Computed values

In the lab, Cd0.6Mg0.4Te (alloy, F-43m) shows a band gap of 2.35 eV (film, 5 K). mTASK gives Mg2Cd3Te5 (I-4m2) a computed band gap of 2.86 eV.

HSE06 hybrid DFT gives a (11-20) film of La2Zr3Zn2 (about 8 Å thick (on the ordered crystal's own axes)) a computed band gap of 0.00 eV.

HSE06 hybrid DFT gives a (110) slab of RhCoZnAl (F-43m, No. 216) (6.2 Å film) a computed band gap of 0.00 eV.

r2SCAN meta-GGA predicts that K2O (P-3m1) (remark: doubtful: it relaxed to a cell whose proportions differ from the given one's by over 8%) has a computed band gap of 0.93 eV.

r2SCAN+rVV10 predicts that a sheet of NbO2I (Pnma, No. 62) (2 layers) has a computed band gap of 1.11 eV.

evGW@r2SCAN gives Pb6Sn2TeS3Se4 (Cm, No. 8) a computed band gap of 0.50 eV.

r2SCANh gives Mg2Zn3S3O2 (P1, No. 1) a computed band gap of 3.07 eV.

r2SCAN meta-GGA gives BaFeSi3 (I4mm, No. 107) a computed band gap of 0.00 eV.

HSE06 hybrid DFT predicts that Ti2NiPtAl10 (I4/mmm, No. 139) has a computed band gap of 0.00 eV.

HSE06 hybrid DFT gives a (100) slab of RbLi2F3 (I4/mmm, No. 139) (9.6 Å film) a computed band gap of 7.50 eV.

r2SCAN+rVV10+SOC predicts that a (11-20) slab of CsScS2 (R3m, No. 160) (17.2 Å film) has a computed band gap of 2.09 eV.

HSE06 hybrid DFT predicts that a (010) slab of Cd2HgSeTe2 (Cm, No. 8) (9.0 Å film) has a computed band gap of 1.82 eV.